DFT results

HSE06 run on WCrSi4C6 in P3m1, +2.4% biaxial strain in the (0001) plane, other dimensions held finished: net magnetic moment = 0.17 μB per atom
TM run on TiFe2In in P4/mmm, no. 123, parallel magnetic moments finished: net magnetic moment = 0.18 μB per atom
TPSSh run on β-oxygen (O), at 0.5 GPa finished: net magnetic moment = 1.00 μB per atom
HSE06 run on NaPrRuH6 in F-43m, no. 216 finished: net magnetic moment = 0.22 μB per atom
r2SCAN run on CrCd3 in Pm-3m, no. 221 (remark: not the ground state) finished: net magnetic moment = 1.02 μB per atom
LDA run on Mn3Ir4Ga in Pmmm, no. 47, -2.4% (001) biaxial strain (remark: doubtful) finished: net magnetic moment = 0.42 μB per atom
r2SCAN run on MnPd2Co in I4/mmm finished: net magnetic moment = 1.67 μB per atom
HSE06 run on Mn3SiTe4 in I-42m, no. 121 (remark: not the ground state) finished: net magnetic moment = 1.79 μB per atom
LDA run on ScBi3Ru2O9 in C2/m, no. 12, at 20 GPa finished: net magnetic moment = 0.00 μB per atom
PBEsol run on Fe3CoPdNi in P3m1, no. 156 finished: net magnetic moment = 1.76 μB per atom
HSE06 run on TiOsFeAl in F-43m, no. 216, +3.6% (001) biaxial strain finished: net magnetic moment = 0.74 μB per atom
AM05 run on HfFe6Ge6 in P6/mmm, -2.4% biaxial strain in the (10-10) plane finished: net magnetic moment = 0.49 μB per atom
TPSSh run on manganese diiodide in C2/m, no. 12 finished: net magnetic moment = 0.00 μB per atom
optB88-vdW run on FePdNi6 in P-6m2 finished: net magnetic moment = 0.83 μB per atom
r2SCAN run on Fe3Ru4Si in I4/mmm, no. 139 finished: net magnetic moment = 0.00 μB per atom
LDA run on Y2Co6Al3B in P-6m2, no. 187 (remark: doubtful) finished: net magnetic moment = 0.00 μB per atom
WC run on Ca2CrSbO6 in C2/m, no. 12, spin spiral with a rotation angle of 120° finished: net magnetic moment = 0.00 μB per atom [measured: Ca2CrSbO6 (P21/c): saturation moment per atom = 0.235 μB (polycrystal, 2 K, magnetization)]
PBEsol run on Fe2CoNi5 in Pmmm, no. 47, uniaxial strain ∥ [001]: +2.4% finished: net magnetic moment = 1.29 μB per atom
r2SCAN+SOC run on Mn2Pd3Ni in C2/m, no. 12 finished: net magnetic moment = 1.64 μB per atom
PBEsol run on Sc2NiGaO6 in R3 finished: net magnetic moment = 0.10 μB per atom
LDA run on Ir2VAl in Fm-3m, no. 225, lattice parameters set to Mn2VAl values finished: net magnetic moment = 0.33 μB per atom
HSE06 run on PbCaFeN2 in C2/m, no. 12 finished: net magnetic moment = 0.60 μB per atom
PBEsol run on Co4GeSi in P4/mmm, no. 123 finished: net magnetic moment = 0.21 μB per atom
LDA run on HoTeH in P-6m2, no. 187 (remark: not the ground state) finished: net magnetic moment = 1.31 μB per atom